Experiment gives AgBr (Fm-3m) a = 5.76 Å. At the GGA-PBE level, rock-salt AgBr shows an a-axis length of 5.840 Å. In the lab, Ba2BiInS5 (Cmc21) shows a = 4.253, b = 18.252, c = 12.685 Å (293 K, diffraction, on the paper's own axes). According to rev-vdW-DF2, orthorhombic Ba₂BiInS₅ (space group Cmc2₁) has an a-axis length of 4.179 Å, a cell length b of 18.317 Å and a c lattice constant of 12.768 Å. Measurements on KSbSe2 (P-1) find a volume of 30.48 Å³/atom (diffraction). According to r2SCAN+D4, triclinic KSbSe₂ (space group P1̄) has a volume per atom of 31 Å³/atom. Measurements on ScAl3 (Pm-3m) find a bulk modulus of 91.5 GPa (L12 ordered cubic, 298 K). According to optB86b-vdW, L12 ScAl₃ has a bulk modulus B of 89 GPa. Experiment gives NbFeSb (F-43m) a Debye temperature of 375 K (polycrystal, calorimetric, C/T vs T² fit below 11 K). According to LAK, NbFeSb (space group F-43m) has a longitudinal elastic wave velocity of 5.84 km s⁻¹, a speed of sound (shear) of 3.26 km s⁻¹ and a Debye temperature (Θ_D) of 409 K. Measurements on Fe3Ga (Fm-3m) find an ordered moment of 1.5 μB (for Fe, 298 K, site A). At the revPBE level, D03 Fe₃Ga shows a spin moment at the Fe site of 2.46 μB. Measurements on MnV2O4 (Fd-3m) find a volume of 11.04 Å³/atom (diffraction). At the r²SCAN level, MnV2O4 (space group Fd-3m) shows a volume per atom of 11 Å³/atom. At the r2SCAN+rVV10 level, orthorhombic LaInO₃ shows an energy required to separate the solid into free neutral atoms of 5.95 eV/atom. According to r2SCANh, scheelite-type BaWO₄ (space group I4₁/a) (remark: the highest of several in any direction) has a LO phonon frequency at Γ of 916 cm⁻¹. As measured, YMg (Pm-3m) has a bulk modulus of 42 GPa (Voigt average from measured stiffnesses). At the r²SCAN level, B2 YMg (space group Pm-3m) shows a bulk modulus B of 44 GPa. Experimentally, Ca2AlNbO6 (P21/c) has a static permittivity of 30 (dielectric resonator). At the r²SCAN level, monoclinic Ca₂AlNbO₆ (space group P2₁/c) shows a static k value of 23. At the revPBE level, TbIG (Tb₃Fe₅O₁₂) (remark: 4f moments left out) shows a spin moment at the Fe site of 3.61 μB.